Compound	Symmetry	System	Theory	Volume per atom [Å^3/atom]	observed
ClNd2O2P	P21/m, monoclinic	-	DFT-r2SCAN	19	-
CsNi2Sn6	P4/mbm, tetragonal	-	DFT-PBE	28	-
GeHfTe	P4/nmm, tetragonal	-	DFT-r2SCAN	24	volume 21.22 Å³/atom (diffraction)
B3BaIr6	P-6m2, hexagonal	-	DFT-r2SCAN	16	-
RhAgZn2	P4/mmm	-	DFT-r2SCAN	14	-
In2O(PO4)	P-1	-	r²SCAN+rVV10	12	volume 12.28 Å³/atom (diffraction)
Ca2GaO6Pa	P21/c, monoclinic	-	DFT-r2SCAN	13	-
F4PbSr	P4/nmm, tetragonal	-	r²SCAN+rVV10	17	-
N2ThY	I41/amd, tetragonal	-	DFT-r2SCAN	16	-
BaH3Na	R-3c, rhombohedral	-	DFT-r2SCAN	16	-
C2RuU2	I4/mmm, tetragonal	non-spin-polarized	DFT-r2SCAN	15	-
EuIn2Rh	Cmcm, orthorhombic	-	DFT-r2SCAN	23	-
K2O15Tl10U3	C2/m, monoclinic	-	DFT-r2SCAN	20	-
defect chalcopyrite Al2HgSe4	-	-	HSE06+D3	25	volume 24.99 Å³/atom (diffraction)
alpha-calcium pentafluoroaluminate	-	-	DFT-r2SCAN	13	volume 13.09 Å³/atom (diffraction)
Cl14Ge2MgPb	P-31c, trigonal	-	vdW-DF-cx	31	-
Pb2CdO3	P-3	-	r²SCAN+rVV10	20	-
BaRu2SbSc4	Cmcm, orthorhombic	-	DFT-PBE	24	-
Ni4As3Te2	R3m	-	DFT-r2SCAN	18	-
DySiTe3	P-31m, trigonal	-	DFT-r2SCAN	34	-
ordered Rb0.25K0.75S	P-3m1, trigonal	-	r²SCAN+rVV10	30	-
Bi2CsF7	C2/c, monoclinic	-	DFT-r2SCAN	17	-
O2STeU2	P4mm, tetragonal	-	DFT-r2SCAN	19	-
GaGe2LuNi	Cmmm, orthorhombic	-	DFT-r2SCAN	17	-